A15 Ta3Sn by MACE-MPA-0 (machine-learned potential) => volume 18.6 Å³/atom [experimental value: volume = 18.36 Å³/atom (diffraction)]
rhombohedral Sb in R-3m, rhombohedral, (0001) in-plane biaxial strain of -1% by vdW-DF-cx => volume 30.8 Å³/atom [experimental value: unstrained Sb (R-3m): volume = 29.99 Å³/atom (78 K, diffraction)]